| Compound | Symmetry | System | Functional | Remark | Result | experiment |
|---|---|---|---|---|---|---|
| C3 Nb1 Ta2 | Cmcm | - | r²SCAN | - | a 4.466 Å; lattice parameter b 13.46 Å; cell length c 4.466 Å; mass density 12.15 g/cc; average nearest-neighbour interatomic distance 2.226 Å | - |
| C20H20S2 | P-1 | at p = 2 GPa | SCC-DFTB+LJ (tight binding) | - | theoretical band gap 2.74 eV | - |
| InAl3P2SbAs | Cm | +2% biaxial strain in the (100) plane, other dimensions held | HSE06 | - | theoretical minimum direct energy gap 1.415 eV; direction-averaged hole mass mh (harmonic mean) 0.242 m_0; ΔE vs. the undeformed cell 10.22 meV per atom; mean in-plane stress (negative in compression) 3.246 GPa | - |
| Ge1 Lu1 Pt3 | P4mm | - | MACE-MPA-0 (machine-learned potential) | - | GH 21.63 GPa; Young's modulus E in the Hill approximation 59.03 GPa; second-order elastic constant C11 128.1 GPa; second-order elastic constant C12 68.22 GPa; second-order elastic constant C13 40.36 GPa; second-order elastic constant C33 108.0 GPa | - |
| C27H22N2O | P-1 | at p = 3 GPa | rVV10 | - | theoretical band gap 1.74 eV | - |
| TlSnSbBr6 | P312 | -3.6% biaxial strain in the (0001) plane, other dimensions held | r²SCAN | - | ΔE vs. the undeformed cell 14.89 meV per atom; mean in-plane stress (negative in compression) -1.822 GPa | - |
| Ga3 Mg2 Os1 | R-3m | - | SevenNet-l3i5 (machine-learned potential) | - | formation energy from the elements -0.24 eV/atom | - |
| Ba1 Se4 Sn2 Sr1 | P2/m | - | HSE06 | doubtful: it includes the strain energy of another functional's geometry | formation energy from the elements -1.28 eV/atom | - |
| CO2 | Pbcn | at 4.5 GPa | r²SCAN-L | doubtful | direction-averaged hole mass mh (harmonic mean) 2.445 m_0 | - |
| B1 Ta1 W1 | P4/mbm | - | MACE-MPA-0 (machine-learned potential) | - | formation energy from the elements -0.44 eV/atom | - |
| Na5 Np1 O6 | C2/m | ε_biax = +2.25% in the (100) plane | PBEsol+D3(BJ)+SOC | - | atomic volume 12.6 Å³/atom | unstrained Na5 Np1 O6 (C2/m): volume = 13.07 Å³/atom (298 K, diffraction) |
| C3H12GaN | R3m | - | MVS | - | theoretical minimum direct energy gap 6.376 eV | - |
| Zr2Ti2CN3 | R3m | +1.2% uniaxial strain along [0001] | r²SCAN | - | a 3.143 Å; cell length c 31.14 Å; mass density 6.214 g/cc; average nearest-neighbour interatomic distance 2.202 Å; minimum first-shell distance around Zr 2.260 Å; longest Zr–X distance (X = first-shell neighbor) 2.305 Å | - |
| Cd2ZnWO6 | P21/c | - | r²SCAN | doubtful | direction-averaged hole mass mh (harmonic mean) 0.732 m_0 | - |
| Cs4 N8 Nb3 Ta1 | P-4 | - | LAK | - | CBM effective mass 0.44 m_0 | - |
| As1 P1 Sb2 Si2 Zn2 | P1 | P1-ordered, unlike-pair fraction 67% | HSE06 | - | atomic volume 23.6 Å³/atom | - |
| Hg1 I1 In1 Te1 | P3m1 | ε_biax = -1.6% in the (0001) plane | rVV10 | - | CBM effective mass 0.11 m_0 | - |
| Ca2SnO4 | I4/mmm | - | RPA@r²SCAN | - | formation energy from the elements -2.62 eV/atom | - |
| Ca2MnWO6 | P21/c | - | PBEsol+DMFT | - | maximum dynamically screened moment of a d shell in the paramagnetic state 4.750 μ_B; instantaneous d-shell moment (maximum over sites) 4.776 μ_B | - |
| Ga1 In5 Se6 | Cm | +2% (001) biaxial strain, out-of-plane dimension fixed | HSE06+D3 | - | theoretical minimum direct energy gap 0.950 eV; ΔE vs. the undeformed cell 6.429 meV per atom; mean in-plane stress (negative in compression) 1.712 GPa | - |
| Ni3 Pd1 Pt4 | I4/mmm | - | GGA-PBEsol | - | atomic volume 13.3 Å³/atom | - |
| C18H18Br2N2O2 | P-1 | - | rVV10 | doubtful | CBM effective mass 2.95 m_0 | - |
| SrAg2SeTe | P3m1 | - | HSE06 | - | theoretical band gap 1.21 eV | - |
| Mn5 Pt1 | Cmmm | [001]–[100] shear strain: +3.38% | PBEsol+DMFT | - | maximum dynamically screened moment of a d shell in the paramagnetic state 1.984 μ_B; instantaneous d-shell moment (maximum over sites) 2.737 μ_B; quasiparticle mass renormalisation 3.176 | - |